{"formula": "gas-phase reaction MoOF4 + B(OH)(OSiH3)2 → Mo(OB(OSiH3)2)(OH)F4", "case": "second reactant: a molecular model of boron's hydroxyl; surface modeled: silica", "xc": "ωB97M-V//ωB97X-D3(BJ) (ωB97X-V for some structures)", "remark": "not checked against measurements", "enthalpy of activation at 298 K (singlet pathway, from separated reactants) [kJ/mol]": 113.2}
{"formula": "free-standing GeO2(101) thin film (rutile, P42/mnm, 2 cation layers)", "case": "before adsorption", "xc": "r2SCAN+rVV10", "remark": "not checked against measurements; the film left that phase as it relaxed, and what it became depends on the search", "excess normal force per unit width per face along the 4.40 Å cell edge (positive in tension) [N/m]": -2.20, "excess stress per surface transverse to the 4.40 Å cell edge (positive values tensile) [N/m]": -7.67, "magnitude of the excess shear stress per face along the 4.40 Å cell edge [N/m]": 0.00}
{"formula": "Al/Ir-terminated IrAl(110) with one Ir atom 0.3 Å below the surface replaced by Ge", "xc": "RPBE on rescaled rev-vdW-DF2 geometries", "remark": "the same calculation in rev-vdW-DF2 missed its lab check on pure metals", "substitution energy of Ge for Ir relative to bulk Ge and bulk Ir [eV]": 0.96, "energy of the impurity at this site relative to the same kind of site 4.4 Å deep (negative means more stable here) [eV]": -2.27}
{"formula": "bare W(110)", "case": "reaction [C4H10O3P]H* + Hf(NEtMe)4 → [C4H10O3P]Hf(NEtMe)3* + HNEtMe (Hf(NEtMe)4 = tetrakis(ethylmethylamido)hafnium) at a full inhibitor layer of butylphosphonic acid (bound by BuPO3H2 → PC4H10O3* + ½ H2; 5.4 per nm²), less one molecule per cell,, 1.48 nm² cell, gas at 10 Pa", "xc": "transition-state theory on rev-vdW-DF2//r2SCAN+rVV10", "remark": "not checked against measurements; a chelated product may be lower; a higher saddle may lie on the way; a product has no bond to the surface, and might desorb; an unconfirmed saddle; the reference layer relaxed to a lower form; the separated products may be too high; with estimated vibrations", "log10(net TOF / s⁻¹) at 150 °C, without competing reactions": -11.6, "log10(net TOF / s⁻¹) at 250 °C, without competing reactions": -10.7, "log10(net TOF / s⁻¹) at 350 °C, without competing reactions": -10.1}
{"formula": "the gas-phase reaction Cr(CO)5(NH3) → Cr(CO)5 + NH3", "xc": "r2SCAN-D4//PBE0-D3(BJ)", "remark": "this method missed its lab check", "bond dissociation energy at 298 K (as an enthalpy) [kJ/mol]": 124.5}
{"formula": "clean ruthenium (0001) surface", "case": "HfI4 adsorbed on a full inhibitor layer of 3-hexyne (bound by hexyne → C6H9* + ½ H2; 3.2 per nm²), surface cell area 1.57 nm², p = 10 Pa", "xc": "transition-state theory on optB88-vdW//r2SCAN+rVV10", "remark": "not checked against measurements; with estimated vibrations", "log10 θ_eq of the intact molecule at 250 °C, neglecting reactions": -7.9}
{"formula": "gaseous SnCl3(OEt)", "case": "name: trichloro(ethoxo)tin", "xc": "binary-encounter-Bethe (BEB) theory on Hartree-Fock orbitals with an ωB97M-V threshold", "remark": "not checked against measurements", "Maxwellian electron-impact ionization rate coefficient at T_e = 2 eV [m³/s]": 2.5e-16, "Maxwellian electron-impact ionization rate coefficient at T_e = 3 eV [m³/s]": 2.6e-15, "Maxwellian electron-impact ionization rate coefficient at T_e = 5 eV [m³/s]": 2e-14, "Maxwellian electron-impact ionization rate coefficient at T_e = 10 eV [m³/s]": 1.2e-13}
{"formula": "ZnTe", "case": "Na at the Zn position, dopant-favourable growth limit, (Δμ_Na, Δμ_Zn) = (-1.62, -0.99) eV with respect to the elements", "xc": "r2SCAN+rVV10 with HSE06 band edges", "remark": "not checked against measurements", "formation energy E_f of the defect with charge -1 for a Fermi level at the top of the valence band [eV]": 1.66, "midgap formation energy [eV]": 0.50}
{"formula": "methylated amorphous SiO2 with 2.8 × 10¹⁴ Si-CH3/cm² and 1.4 × 10¹⁴ OH/cm² (SiOCH model)", "case": "reaction O-H* + SiMe2(C2H4CF3)(NMe2) → O-SiMe2(C2H4CF3)* + HNMe2 (SiMe2(C2H4CF3)(NMe2) = (dimethylamino)dimethyl(3,3,3-trifluoropropyl)silane), surface cell area 1.45 nm², p = 10 Pa", "xc": "transition-state theory on optB88-vdW//r2SCAN+rVV10", "remark": "not checked against measurements; one patch of a glass that a learned potential made; the slab may have a lower form", "E_a for desorption of the gaseous product (Arrhenius, 250 °C) [eV]": 0.35, "lg(k_des/s⁻¹) for gaseous product desorption, T = 250 °C": 12.0}
{"formula": "GaN", "sg": "P6_3mc", "case": "wurtzite, (10-10)[0001] shear, all other stress components relaxed", "xc": "RPBE", "remark": "the same calculation in r2SCAN missed its lab check; in r2SCAN an instability sets in before the peak; the crystal gives way abruptly", "τ_ideal (true shear stress, first peak) [GPa]": 22.8}
{"formula": "Pd", "sg": "Fm-3m", "case": "N interstitial defect, global minimum before adding zero-point vibrational energy, nitrogen 4-coordinated by palladium", "xc": "r2SCAN", "remark": "run without spin, though r2SCAN would give the crystal moments; rough, from a coarse k-mesh", "relaxation volume [Å³]": 11.7}
{"formula": "rhombohedral BaTiO3", "case": "As at the Ba position", "xc": "DD-RSH-CAM", "remark": "this charge state isn't settled", "shortest As–O bond length, q = +3 [angstrom]": 1.72, "off-centre displacement of the As atom at charge +3 [angstrom]": 1.53, "shortest As–O bond length, q = +1 [angstrom]": 1.81, "off-centre displacement of the As atom at charge +1 [angstrom]": 1.01}
{"formula": "an O vacancy in amorphous Ga-Zn oxide (Ga:Zn = 5:1)", "case": "174-atom sample no. 7", "xc": "DD-PBE0", "remark": "a learned potential made the glass; not checked against measurements; the highest saddle's energy is only estimated", "percolation barrier for migration, referenced to the deepest site, charge +2 [eV]": 1.37}
{"formula": "gaseous benzenethiol (PhSH)", "case": "S atom (bonded to H and C), isolated molecule", "xc": "r2SCAN on r2SCAN+rVV10 geometries", "ground-state q_Bader(S) [e]": 0.11, "S Bader charge (core-hole state, incl. hole charge) [e]": 0.03}
{"formula": "amorphous In-Ga-Zn oxide (In:Ga:Zn = 4:2:3)", "case": "O atom (bonded to 1 In, 1 Ga and 1 Zn; 3.74 Å from the defect) at an O vacancy (charge +2; the missing O was bonded to 2 In, 1 Ga and 1 Zn; nearest metals Zn at 1.8 Å, Ga at 2.5 Å, In at 2.6 Å, In at 2.7 Å and Zn at 3.5 Å)", "xc": "r2SCAN", "remark": "such values missed their lab check; a learned potential made the glass; the structure isn't a minimum in HSE06", "C_Q (e²qQ/h) of ¹⁷O [MHz]": 5.28, "asymmetry parameter of the nuclear quadrupole interaction": 0.37}
{"formula": "MgO", "case": "N at the O position, charge 0, spin 1/2, about D3d symmetry, nucleus: O with 6 Mg at 2.10 to 2.12 Å, 2.96 Å from the atom with the most spin, mean of 6 alike", "xc": "PBEsol on HSE06 geometries", "¹⁷O isotropic hyperfine coupling constant [MHz]": -4.28, "oxygen-17 anisotropic hyperfine constant b, defined by A∥ = a + 2b [MHz]": -6.15, "C_Q(¹⁷O) [MHz]": -0.50, "Voronoi atomic spin population ρ [electrons]": 0.037}
{"formula": "slab model of the monoclinic ZrO2 (-111) surface (P21/c, free-standing, 5 cation layers)", "case": "with 3 adsorbed NH3 per face in a 44 Å² surface unit cell", "xc": "r2SCAN+rVV10", "remark": "not checked against measurements", "mean effective coordination number CN_eff for cation plane 1 from the top surface and its counterpart from the bottom surface": 6.6, "mean effective coordination number CN_eff for cation plane 2 from the top surface and its counterpart from the bottom surface": 6.7, "mean effective coordination number CN_eff for cation plane 3 from the top surface and its counterpart from the bottom surface": 6.7}
{"formula": "Si", "case": "Ni substitutional, charge -1, spin 1/2, about Cs symmetry, nucleus: Si with 4 Si at 2.36 Å, 5.98 Å from the atom with the most spin, mean of 2 alike", "xc": "PBEsol on HSE06 geometries", "remark": "not the lowest state that a search found; the ground state is unsure; the isotropic part lacks core polarization", "A_iso(²⁹Si) [MHz]": -25.0, "anisotropic ²⁹Si hyperfine constant b (A∥ = a + 2b) [MHz]": -3.55}
{"formula": "borophosphosilicate glass (BPSG) with 3 B and 2 P atoms per 14 Si atoms (Si28B6P4O75 cell)", "case": "reaction P=O + NH3 → P(NH2)-OH of one molecule with one P=O bond, one typical site, bond length 1.45 Å, first shell of attacked P: O at 1.45, 1.56, 1.57, 1.58 Å, first shell of double-bonded O: 1 P", "xc": "transition-state theory on r2SCAN+rVV10", "remark": "not checked against measurements; the glass is a bond-switching model; no tunnelling or back reaction", "common logarithm of the preexponential factor A in s⁻¹ (T = 25 °C, zero-point contribution included)": 12.2, "log10 of the reaction rate constant k in s⁻¹ at 400 °C, starting from the molecular precursor state beside the bond": -1.7, "base-10 logarithm of the per-bond reaction rate in s⁻¹ under equilibrium with the gas phase (p = 1 bar, T = 400 °C)": -4.8, "common logarithm of the preexponential factor A in s⁻¹ (T = 400 °C, zero-point contribution included)": 11.3, "log10 of the reaction rate constant k in s⁻¹ at 900 °C, starting from the molecular precursor state beside the bond": 3.5, "base-10 logarithm of the per-bond reaction rate in s⁻¹ under equilibrium with the gas phase (p = 1 bar, T = 900 °C)": -0.4}
{"formula": "atomic H adsorbed on bare tetragonal SrTiO3(001), SrO-ended", "case": "coverage 0.83 per nm²", "xc": "r2SCAN+rVV10", "remark": "a self-trapped state could be lower; the gap nearly closes, so it's sensitive to the cell and method; the real surface's reconstruction is left out; a bond of the surface opens", "net QTAIM charge of the adsorbate [e]": 0.50, "adsorption-induced vacuum level shift [eV]": -0.12, "absolute Hirshfeld spin moment of the adsorbate [Bohr magnetons]": 0.00}
{"formula": "wurtzite-type ZnO with magnesium substituted on 50% of the cation sites", "case": "(0001) film, -1% epitaxial strain, one Zn24Mg24O48 SQS supercell", "xc": "PBEsol", "remark": "not checked against measurements", "lattice parameter a [angstrom]": 3.222, "lattice constant c [angstrom]": 5.211}
{"formula": "Hf0.5Zr0.5O2 in the tetragonal P42/nmc structure with Ca replacing 3.12% of the cations, charge-balanced by vacancies on 1.56% of the O sites", "case": "in-plane lattice fixed to the polar phase's (001) plane at -2% biaxial strain, most stable orientation of this phase, one Zr16Hf15CaO63 special quasirandom structure", "xc": "r2SCAN+rVV10", "remark": "this method missed its lab check", "mean static dielectric constant at fixed strain": 51.7, "out-of-plane static dielectric constant at fixed strain, with the fourfold axis along the film normal": 19.2, "lowest principal low-frequency permittivity at constant strain, electronic plus ionic": 19.0, "intermediate principal clamped static permittivity ε^S": 53.6, "largest principal low-frequency dielectric constant, clamped (fixed strain)": 82.6}
{"formula": "low-density a-InGaZnO4 model with ρ = 5.24 g·cm⁻³", "case": "Zn atom (bonded to 5 O at 1.95 to 2.12 Å), melt-quench model no. 7, without defects", "xc": "r2SCAN with semicore states", "remark": "such values missed their lab check; a learned potential made the glass", "⁶⁷Zn quadrupole coupling C_Q (eQV_zz/h) [MHz]": 10.4}
{"formula": "decomposition of adsorbed CHCHC(O)CHCHCCH to adsorbed CHCHC(O)CHCHC and adsorbed CH on the Mo(110) surface", "xc": "rev-vdW-DF2", "remark": "not checked against measurements", "reaction energy with each species adsorbed separately [eV]": -0.47}
{"formula": "a-In–Ga–Zn–O with cation ratio In:Ga:Zn = 1:3:2", "case": "In atom (neighbours O at 2.10, 2.14, 2.14, 2.23, 2.24 and 2.45 Å; nearest metal Ga at 3.09 Å; 2.8 Å from the defect) at interstitial H (charge 0; as H on metal; nearest metals Zn at 1.7 Å, Zn at 1.9 Å, Zn at 2.7 Å, In at 2.8 Å and Zn at 2.8 Å)", "xc": "r2SCAN", "remark": "a learned potential made the glass; this form is never the stable one in HSE06", "s contribution to the local spin moment in the PAW sphere [electrons]": -0.001, "α minus β p-electron population in the atom's PAW sphere [electrons]": -0.001, "d-orbital spin population in the atom's PAW sphere [electrons]": 0.000}
{"formula": "an O vacancy near the interface of amorphous Al2O3 on β-Ga2O3(-201)", "case": "1.9 Å into the amorphous Al2O3 from interface 2, at a site bonded to 3 Al", "xc": "HSE06", "remark": "one site in one model; a metastable level; this method missed its lab check", "thermodynamic transition level ε(+1/0) relative to the β-Ga2O3 VBM [eV]": 3.98, "transition level below conduction band of β-Ga2O3 (+1/0) [eV]": 0.22, "(+1/0) charge transition level above the VBM of amorphous Al2O3 [eV]": 3.26, "trap depth below the conduction band of amorphous Al2O3, +1/0 transition [eV]": 2.17}
{"formula": "gas-phase reaction Si(CH3)3(NHSi(CH3)3) + Si(OH)2(OSiH3)2 → Si(CH3)3(OSi(OH)(OSiH3)2) + Si(CH3)3(NH2)", "case": "second reactant: a molecular model of a geminal silanol; surface modeled: silica", "xc": "ωB97X-D3(BJ)", "Si–O internuclear separation for the new bond in the first-listed product [angstrom]": 1.67, "Si-O Mayer BO (bond formed, product 1)": 1.02, "q_Hirshfeld(Si) at the reaction site in the first product [e]": 0.46, "length of the newly formed H–N bond in the second product [angstrom]": 1.01, "Mayer bond order of the new H-N bond in the second product": 0.95}
{"formula": "gas-phase dissociative ionization e⁻ + TaCl3(OEt) → TaCl3 + OEt⁺ (rearranged) + 2 e⁻", "xc": "r2SCAN-D4//ωB97X-D3(BJ)", "remark": "not checked against measurements; a ground state's spin is unsure", "thermochemical threshold at 0 K [eV]": 10.88}
{"formula": "β-Si3N4(0001) with 6.0 surface NH2 and 6.0 surface NH species per square nanometre", "case": "reaction N-MoCl4* + N2H4 → N-MoCl3(NHNH2)* + HCl (co-reactant's ligand exchange; following N-H* + MoCl5 → N-MoCl4* + HCl; the grafted Mo is bonded to one N of the surface; one surface proton has also moved), A = 1.50 nm² per surface cell", "xc": "transition-state theory on rev-vdW-DF2//r2SCAN+rVV10", "remark": "r2SCAN+rVV10 missed its lab check on barriers; a lower path may exist; the products lie above the transition state; the saddle may be that of another motion", "log10 of the rate constant in s⁻¹ from the adsorbed state at 300 °C": 4.8, "log10 of the rate constant in s⁻¹ from the adsorbed state at 400 °C": 6.1}
{"formula": "reaction PF2Cl(g) → PF2(g) + Cl(g)", "xc": "B2GP-PLYP-D3(BJ)//ωB97X-D3(BJ)", "remark": "not checked against measurements", "D_0 [eV]": 3.58}
{"formula": "C54 TiGe2", "case": "a < b < c axis setting", "xc": "PBEsol", "lattice parameter a [angstrom]": 4.9954, "lattice constant b [angstrom]": 8.5295, "lattice parameter c [angstrom]": 8.7288, "experiment": "a = 8.618, b = 5.037, c = 8.796 Å (powder XRD, on the paper's own axes)"}
{"formula": "monoclinic HfO2", "case": "C interstitial defect, μ_tot(q = +3) = 1 μB, μ_tot(q = +2) = 0 μB, q = +2 in a metastable atomic configuration", "xc": "HSE06", "remark": "one charge is never the lowest (negative U); such values missed their lab check", "energy released on relaxing charge state +3 from the equilibrium geometry of charge state +2 to its own [eV]": 1.87, "Huang–Rhys factor S for relaxation in charge state +3 from the geometry of charge state +2": 49, "ħω_eff, charge state q = +3, along the +3/+2 configuration coordinate [meV]": 34, "energy released on relaxing charge state +2 from the equilibrium geometry of charge state +3 to its own [eV]": 1.86, "Huang–Rhys factor S for relaxation in charge state +2 from the geometry of charge state +3": 44, "ħω_eff, charge state q = +2, along the +3/+2 configuration coordinate [meV]": 39}